With r2SCAN, we obtain for ordered Cd0.75Zn0.25S [Pm] a calculated band gap of 1.74 eV.
Calculations on CuCrS2 [R3m] with PBEsol yield a largest spin moment on one atom of 2.599 μB. Measurements on it find an ordered moment of 2.37 μB (for Cr, by neutron diffraction).
With rVV10, we obtain for 1T-VSe2 a volume of 20.8 Å³/atom.
Calculations on MgZn2O3 [P3m1] with PBEsol (remark: without LO-TO splitting) yield a highest zone-center phonon of 620 cm-1.
Calculations on ordered In1.5Al0.5O3 [R3] (under biaxial strain of +1.5% in the (11-20) plane) with MACE-MPA-0 (machine-learned potential) yield a volume of 12.1 Å³/atom.
Calculations on ZrSi3O8 [P3m1] with LDA yield a calculated band gap of 4.41 eV.
With PBE, we obtain for RuFe2Co [P4/mmm] a volume of 12.4 Å³/atom.
Calculations on In2Ga2AlAs5 [Cm] (+1.5% uniaxial strain along [001]) with r2SCAN yield a lattice constant a of 21.45 Å, a lattice constant b of 4.107 Å, a lattice constant c of 5.921 Å, a density of 5.105 g/cm³, a mean distance to the nearest neighbour of 2.491 Å and a shortest distance from In to its first shell of neighbours of 2.610 Å.
With r2SCAN, we obtain for Ti4NbN5 [C2/m] a formation energy of -1.82 eV/atom.
Calculations on HfWO4 [P2_1] with PET-OMAD-S (machine-learned potential) yield a volume of 10.8 Å³/atom.
Calculations on NbFeCo3Cu3 [P-4m2] with PBE yield a calculated band gap of 0.00 eV.
With SCAN, we obtain for SrAlGeH [P3m1] a calculated smallest direct gap of 1.486 eV.
With PBE, we obtain for Co3Ag3Sn2 [R3m] a density of states within about 0.2 eV of the Fermi level of 0.863 states/eV per atom, a spin polarisation near the Fermi level of -51.81 % and a largest spin moment on one atom of 1.734 μB.
Calculations on SnSi3O8 [P3] (on the lattice of GeSi3O8) with revPBE yield an electron effective mass of 0.73 m_e.
Calculations on WMoSi4 [P2] (-2.4% biaxial strain in the (001) plane, other dimensions held) with PBEsol yield an energy relative to the unstrained cell of 30.09 meV/atom and a mean in-plane stress, positive in tension of -15.86 GPa.
Calculations on KLiTe [P4/nmm] (under biaxial strain of +1% in the (001) plane) with HSE03 yield a calculated smallest direct gap of 2.993 eV.
With PBEsol, we obtain for Pt2NiGe2 [Amm2] (pressurized to 2.5 GPa) a density of states within about 0.2 eV of the Fermi level of 0.405 states/eV per atom.
With revPBE, we obtain for TiTaNbMo3 [Cmm2] a calculated band gap of 0.00 eV.
Calculations on ordered PtS1.25Se0.75 [Cm] (pressurized to 4 GPa) with PBE+D3(BJ) yield a volume of 18.2 Å³/atom.
With PBE, we obtain for Rb3Na2Br5 [I4/mmm] (at 8 GPa) a volume of 27.7 Å³/atom.
With PBE, we obtain for SeO2 [P4_12_12] a density of 3.803 g/cm³, a mean distance to the nearest neighbour of 1.689 Å, a lattice constant a of 5.200 Å, a lattice constant c of 7.167 Å and a mean distance from the Se site to its 2 nearest neighbours of 1.689 Å. Experiment gives SeO2 (selenolite, tetragonal, P42/mbc) a density of 4.161 g/cm³ (299 K, X-ray diffraction).
Calculations on Cs2Na2Sb2O5 [Cm] (under biaxial strain of +2% in the (010) plane) with HSE06@PBE yield a calculated smallest direct gap of 3.910 eV.
With MACE-MPA-0 (machine-learned potential), we obtain for rutile-type IrO2 (under biaxial strain of +0.75% in the (001) plane) a volume of 11.2 Å³/atom. In experiments on unstrained IrO2 (P42/mnm), the volume is 10.68 Å³/atom (diffraction).
Calculations on α-Ge3N4 (-2.4% biaxial strain in (0001), no Poisson relaxation) with PBEsol yield a static dielectric constant of 10.1. Measurements on Ge3N4 (phase not stated) find a static permittivity of 6.5 (film).